HISS gives face-centered cubic Rh (+1% (110) biaxial strain) a volume of 13.6 Å³ per atom. When unstrained Rh (Fm-3m) is measured, the volume is 13.75 Å³/atom (diffraction).